DFT results

The point defect P_Se (site 6 of 7) in trigonal Sn5S3Se7 (space group P3m1) (doped with 14.3% phosphorus) was studied in r2SCAN+D3(BJ), where its computed gap between the highest occupied and lowest unoccupied levels equals 0.000 eV.
A (11-20) slab of trigonal InGaSb2 (indium gallium antimonide) (space group P3m1) (6.7 Å slab) was studied in DFT-PBEsol, where its E_surf equals 0.44 J/m^2.
A (100) slab of tetragonal ZrCuSiAs (space group P4/nmm) (3.6 Å slab) was studied in optB88-vdW (remark: doubtful: it includes the strain energy of another functional's geometry), where its E_surf equals 1.64 J/m^2.
monoclinic Cd4ZnHg3Se8 (cadmium zinc mercury selenide) (space group Cm) was studied in DFT-PBE, where its density equals 6.205 g/cm³, its nearest-neighbor distance averaged over all atoms equals 2.625 Å, its lattice constant a equals 12.32 Å, its cell length b equals 8.719 Å, its c equals 8.709 Å and its β (conventional cell) equals 90.01 °.
Within MS2, a (110) film of AlCu (about 8 Å thick, with Ir for the outermost Al) is found to have a DOS within ~0.2 eV of EF of 0.503 states/eV per atom.
IrSbS (space group Pmn21) was studied in PET-MAD-S 1.6 (machine-learned potential), where its ΔEf equals -0.57 eV atom⁻¹.
Within DFT-r2SCAN, a (0001) slab of trigonal Au2Ag intermetallic (space group P-3m1) (21.1 Å slab) is found to have a nearest-neighbor distance averaged over all atoms of 2.893 Å, a height difference between the highest and lowest nuclei in the film of 19.19 Å and a shortest interatomic distance d_min of 2.893 Å.
Within DFT-PBEsol, a neutral Hf vacancy in YHfFe4 (space group F-43m) (24-atom cell) is found to have an average outward displacement of the defect's nearest neighbors of 0.003 Å and a maximum atomic displacement in the host lattice of 0.429 Å.
A (10-10) slab of layered hexagonal aluminium nitride (11.4 Å slab) was studied in PBEsol+D3(BJ), where its VBM depth below vacuum equals 4.70 eV. In the lab, AlN (P63mc) shows an ionisation energy of 9.5 eV (air-exposed epitaxial film, unchanged after sputter and anneal, synchrotron ARUPS).
Within DFT-PBEsol, a (110) slab of rock-salt titanium(III) nitride (7.4 Å slab) is found to have a DOS within ~0.2 eV of EF of 0.491 states/eV per atom.
Within DFT-PBE, the (001) surface of CdSnO3 (space group Pnma) (11.1 Å film) is found to have a computed Eg^dir of 0.711 eV. Experiment gives bulk CdSnO3 (Pnma) an optical gap of 3.0 eV (at an unstated temperature).
LaY7O8H8 (space group P4mm) was studied in DFT-PBE, where its volume per atom equals 13.0 Å3/atom.
The neutral point defect Cu_i in rhombohedral PtCuAl4 intermetallic (space group R-3m) (vs. pure elements, 24 atoms/cell) was studied in DFT-r2SCAN, where its defect formation energy equals -0.20 eV.
A sheet of rhombohedral BiSbTe3 (space group R3m) (N = 3 layers) was studied in PBE+D3(BJ) (remark: doubtful), where its VBM depth below vacuum equals 4.67 eV.
Within DFT-PBE, AlIn3Ga2Te4S4 (space group Pm) is found to have a volume per atom of 27.8 Å3/atom.
Within MACE-MPA-0 (machine-learned potential), a (100) slab of orthorhombic CsAuO (cesium gold oxide) (space group Cmcm) (11.6 Å slab) is found to have an E_surf of 0.22 J/m^2.